monoclinic ordered Zr₀.₅Ti₀.₅Si [P2₁/m, monoclinic], zinc on the silicon site (ZnSi) (next to 2 Si, 4 Ti and 3 Zr), (100) biaxial strain ε∥ = +1% (ordered-cell indexing), 12.5% Zn by LDA -> electronic density of states near the Fermi level (within about 0.4 eV) 0.485 states/eV per atom
YB6 [Pm-3m], neutral B vacancy, 28-atom cell, Y-rich by r2SCAN -> formation energy 2.39 eV
tetragonal TiNiAl₂ [I4/mmm, tetragonal], (100) facet, 4.3 Å thick layer by PBE -> electronic density of states near the Fermi level (within about 0.2 eV) 1.127 states/eV per atom
Cu2Cd3Sn3O8 [C2], Al substituting for Sn (site 2 of 2), 1 in 6 by r2SCAN -> a-axis lattice constant 7.817 angstrom, b lattice parameter 8.289 angstrom, cell parameter along the c axis 7.285 angstrom, average distance from the impurity site to the 4 nearest atoms 1.798 angstrom, change in average atomic volume 0.584 %
monoclinic ordered Hf₀.₅Zr₀.₅O₂ [P2₁, monoclinic] by MACE-MPA-0 (machine-learned potential) -> atomic volume 12.0 Å³ per atom
tetragonal YSc₂N₃ [I4/mmm, tetragonal] by PBEsol -> ΔHf -1.93 eV per atom
orthorhombic ordered Ge₀.₇₅Si₀.₂₅O₂ [Cmmm, orthorhombic] by HSE06 -> theoretical widest band gap in the vicinity of the Fermi level 3.766 eV, theoretical E_LUMO − E_HOMO 3.766 eV
rhombohedral SbNiO₃ [R3, rhombohedral], neutral antimony vacancy (VSb) (site 2 of 2), calculated in a cell of 40 atoms by HSE06 (remark: doubtful) -> net spin magnetization integrated over the cell 0.000 μ_B, maximum spin magnetic moment on a single atom 1.716 μ_B
monoclinic Mn₂IrPt [C2/m, monoclinic] by revPBE (remark: not the ground state) -> electronic density of states near the Fermi level (within about 0.4 eV) 1.103 states/eV per atom, spin polarization near the Fermi level 27.78 %, maximum spin magnetic moment on a single atom 1.641 μ_B
monoclinic CdSnO₃ [C2/m, monoclinic] by PBEsol -> ΔHf -1.43 eV per atom
PbGe [F-43m], (110) surface, 11.4 Å film by PBEsol -> work function 4.26 eV
orthorhombic ordered Cd₀.₈Hg₀.₂Te [Imm2, orthorhombic], (100) facet, 6.9 Å thick layer by r2SCAN -> electron affinity χ 3.65 eV
orthorhombic Pb₃Se₂Te [Immm, orthorhombic], (100) facet, 4.5 Å thick layer by LAK -> electron affinity χ 3.35 eV
Cu2Sb-type MnAlGe [P4/nmm, tetragonal], (001) facet, 17.5 Å thick layer by PBEsol -> E_surf 1.48 J/m^2
orthorhombic BaSrBi [Imm2, orthorhombic] by PET-MAD-S 1.6 (machine-learned potential) -> lowest optical-branch frequency at the BZ center (negative for an imaginary mode) 40.08 cm⁻¹
orthorhombic HfMoO₅ [Pmn2₁, orthorhombic] by PBEsol -> average electron effective mass 1.05 m0
RbSbF6 [R-3], (11-20) surface, 3.9 Å film by HSEsol -> electron affinity χ 3.31 eV
Fe2Ni [Immm], Al substituting for Ni, 1 in 9 by PET-OMat-S (machine-learned potential) -> substitutional energy -0.73 eV
orthorhombic ZrSn₂ [Fddd, orthorhombic] by PBE -> a-axis lattice constant 5.706 angstrom, b lattice parameter 9.663 angstrom, cell parameter along the c axis 10.00 angstrom, crystallographic density Dx 7.918 g cm⁻³, ⟨dNN⟩ 2.981 angstrom, shortest interatomic distance d_min 2.981 angstrom [measured: a = 5.643, b = 9.574, c = 9.927 Å (C54 (TiSi2 type), powder XRD, on the paper's own axes)]
tetragonal LiFeP [P4/nmm, tetragonal], copper on the iron site (CuFe), 1/8 substitution by vdW-DF (remark: doubtful: it includes the strain energy of another functional's geometry) -> substitutional energy 0.74 eV
InCu3O2 [R-3m] by PBEsol -> electronic density of states near the Fermi level (within about 0.4 eV) 0.113 states/eV per atom
rhombohedral C [R3̄m, rhombohedral], free-standing 2D crystal, 3L by LDA -> cleavage energy Ecl 0.18 J/m^2
monoclinic LiBiCl₄ [C2/m, monoclinic], free-standing 2D crystal, 3L by PBE+D3 -> electron affinity χ 4.38 eV
cubic MnCrGa₂ [Fm3̄m, cubic], (110) facet, 6.2 Å thick layer by LDA -> theoretical band gap Eg 0.00 eV
rhombohedral Al₂CS [R3m, rhombohedral], (112̄0) facet, 3.5 Å thick layer by PBE -> theoretical direct gap Eg,dir 1.849 eV
orthorhombic MnFeNi₂ [Pmmm, orthorhombic], (110) facet, 6.0 Å thick layer by LDA (remark: not the ground state; doubtful: it includes the strain energy of another functional's geometry) -> E_surf 3.21 J/m^2
monoclinic As₂Se₃ [C2/m, monoclinic], free-standing 2D crystal, 2L by PET-OMat-S+D3(BJ) (machine-learned potential) -> cleavage energy Ecl 0.50 J/m^2
ordered Mg₀.₈Zn₀.₂O, film, in (100) orientation,, t_film ≈ 9 Å, surface ∥ parent {211}_cubic, outermost Mg → Cd by PBEsol -> electronic density of states near the Fermi level (within about 0.2 eV) 0.539 states/eV per atom
monoclinic ordered InTe₀.₅Se₀.₅ [Cm, monoclinic], free-standing 2D crystal, 1-layer slab by r2SCAN+D3(BJ) (remark: doubtful) -> electron affinity χ 4.00 eV
orthorhombic PdPt₂Au₂Ag [Amm2, orthorhombic] by PBEsol -> avg. distance from Pd to its 12 NNs 2.816 angstrom
cubic Hf₃NbN₄ [Pm3̄m, cubic] by PBEsol -> crystallographic density Dx 12.74 g cm⁻³, ⟨dNN⟩ 2.234 angstrom, a-axis lattice constant 4.468 angstrom, avg. distance from Hf to its 6 NNs 2.234 angstrom, avg. distance from Nb to its 6 NNs 2.234 angstrom
rhombohedral ordered Sn₀.₈Ge₀.₂Se₀.₂Te₀.₈ [R3m, rhombohedral], (112̄0) facet, 6.6 Å thick layer by LDA -> E_vac − E_VBM 4.94 eV